Computed values

HfMoN5Ti3 (R3m) | DFT (PBEsol) | density of states N(E) averaged over approximately EF ± 0.2 eV 0.464 states/eV per atom
KLiO6Ta2 (R3) | SevenNet-l3i5 (machine-learned potential) | V/N 15.7 Å3/atom
delta2-MoN, ε = +1% along [0001], all other strain components zero | r2SCAN meta-GGA | computed Eg 0.00 eV [expt.: unstrained MoN (P63mc): band gap = 0 eV (a metal, no gap)]
In2Ga2SSe3 (P3m1), at 2 GPa | PBE+D3(BJ) | V/N 24.6 Å3/atom
CuGa6Ir (P-6m2), at p = 4 GPa | DFT-LDA | density of states N(E) averaged over approximately EF ± 0.2 eV 0.384 states/eV per atom
C2Zr3 (P63/mmc), with the lattice vectors of Ti3C2 | DFT-LDA | density of states N(E) averaged over approximately EF ± 0.2 eV 0.145 states/eV per atom
BeBrCl (Pbam) | PBE+D3(BJ) | V/N 24.5 Å3/atom
PbCl2-type F2Sr | DFT (PBEsol) | harmonic average of the effective mass of holes over crystal directions 2.130 m₀
AlCdGaS4 (I-4), under biaxial strain of -3% in the (110) plane, other dimensions fixed | HSEsol | computed Eg 3.47 eV
GeMgO2 (P3m1) | DFT (PBEsol) | V/N 14.2 Å3/atom
AlZr3 (Pm-3n), with the lattice vectors of Nb3Al | PET-OMAD-S (machine-learned potential) | incompressibility 185 GPa
rhombohedral Sb (R-3m), [1-100] axis strained uniaxially by -2.25% | DFT (PBE) | V/N 31.6 Å3/atom [expt.: unstrained Sb (R-3m): volume = 30.14 Å³/atom (diffraction)]
Cd2MgSe4Zn (R3m) | SevenNet-0 (machine-learned potential) | V/N 27.6 Å3/atom
CaBe2Ge2-type As2Ni2Pr | DFT (PBE) | V/N 17.0 Å3/atom
MoN3TiV (P3m1), at p = 4 GPa | PET-OMat-S (machine-learned potential) | V/N 9.4 Å3/atom
Fe3Ni3Si2 (Pmmm), biaxially strained by -1% in the (100) plane | DFT-LDA | density of states N(E) averaged over approximately EF ± 0.2 eV 0.803 states/eV per atom | degree of spin polarisation around EF -59.43 % | maximum local spin moment 1.931 μ_B
InGa2Al3P6 (P31m) | r2SCAN meta-GGA | ΔHf -0.60 eV/atom
brookite TiO2 (Pbca), +1.6% biaxial strain in the (010) plane, other dimensions held | DFT (PBEsol) | me* 1.70 m₀ [expt.: unstrained TiO2 (anatase, I41/amd): electron mass = 1 m_e (smallest effective mass, slightly oxygen-deficient)]
GeO4Si (Cmmm), biaxially strained by +1.6% in the (001) plane | rigid-ion Morse (force field) | V/N 9.1 Å3/atom
AuInMnNi (F-43m) | PET-OMat-S (machine-learned potential) | ΔHf -0.05 eV/atom
CoCu (Cmmm) | MEAM (force field) (remark: doubtful: it relaxed to a cell whose proportions differ from the given one's by over 8%) | V/N 11.7 Å3/atom
Sn3GeO8 (Cmmm), -2% uniaxial strain along [001] | rigid-ion Morse (force field) | energy relative to the unstrained structure 5.453 meV/atom | uniaxial normal stress (compression negative) -7.903 GPa
Br5GeIRb2Sn (Pmmm) | DFT (PBEsol) | V/N 36.3 Å3/atom
BiCa2Cl (P3m1), with the lattice vectors of Ca2SbCl | DFT (PBEsol) | lowest q = 0 optical phonon frequency ν_opt (minus sign if imaginary) 76.47 cm⁻¹
O4Y2Zn (R3m) | MACE-MPA-0 (machine-learned potential) | modulus of rigidity (Hill average) 43.91 GPa | E_VRH 117.6 GPa | stiffness matrix element C11 222.3 GPa | stiffness matrix element C12 132.9 GPa | stiffness matrix element C13 90.39 GPa | stiffness matrix element C33 118.0 GPa
Pt2SeTe3 (Pm) | PW91 | ΔHf -0.27 eV/atom
IrNiSi2 (Pmn21) | r2SCAN meta-GGA | ΔHf -0.64 eV/atom
ferroelectric orthorhombic O2Zr | PBE0@PBE | computed Eg^dir 6.755 eV [expt.: O2Zr (monoclinic, P21/c): smallest direct gap = 5.3 eV (electron energy loss spectroscopy)]
As4GaIn3 (R3m) | r2SCAN meta-GGA | ΔHf -0.39 eV/atom
AlInN3Y (Imm2) | DFT (PBEsol) | me* 0.15 m₀
Ga2NAs (Cm), +1% biaxial strain in the (001) plane | MACE-MPA-0 (machine-learned potential) | V/N 17.4 Å3/atom
CsYCr2O6 (P4/mmm) | PET-OMat-S (machine-learned potential) | incompressibility 137 GPa